crystal & space group & system & functional & cell volume per atom [Å^3/atom] & measured \\
\hline
Ti$_{3}$Ge & I4/mmm, No. 139 & - & GGA-PBEsol & 15.6 & - \\
KSO$_{4}$ & P-1, No. 2 & - & GGA-PBEsol & 15.7 & volume 14.60 Å³/atom (diffraction) \\
Al$_{5}$Sb$_{3}$As$_{2}$ & Cm, No. 8 & - & LDA & 25.8 & - \\
cubic TaKO$_{3}$ & - & - & LDA & 12.4 & volume 12.69 Å³/atom (298 K, diffraction) \\
AlGaB$_{2}$N$_{4}$ & R3m, No. 160 & under an applied pressure of 5 GPa & GGA-PBEsol & 8.2 & - \\
Ni$_{8}$CrV & P4/m, No. 83 & - & GGA-PBEsol & 10.6 & - \\
CaPd3B & P4mm & - & GGA-PBEsol & 15.2 & - \\
Bi$_{2}$InSc$_{6}$S$_{3}$ & C2/m, No. 12 & - & GGA-PBEsol & 20.7 & - \\
AuZn & P4/nmm & - & optB88-vdW & 16.9 & AuZn (Pm-3m): volume 15.58 Å³/atom (diffraction) \\
CdPbBaO$_{2}$Cl$_{2}$ & Cm, No. 8 & - & SevenNet-l3i5 (machine-learned potential) & 24.3 & - \\
Bi$_{2}$PtLa & P4/nmm, No. 129 & - & SevenNet-l3i5 (machine-learned potential) & 27.5 & - \\
PoGa2S4 & I4/m & +3.6% biaxial strain in the (001) plane & vdW-DF-cx & 24.4 & - \\
SrPd2In & P63/mmc & - & r²SCAN+SOC & 23.7 & - \\
BaSrMgAs2 & Cmc21 & - & r²SCAN+D3(BJ)-ATM & 30.1 & - \\
Fe$_{2}$LaGe$_{2}$ & I4/mmm, No. 139 & +1.6% [100] uniaxial strain & LDA & 16.4 & - \\
Ru$_{4}$ZrMg & F-43m, No. 216 & - & r²SCAN+rVV10 & 15.9 & - \\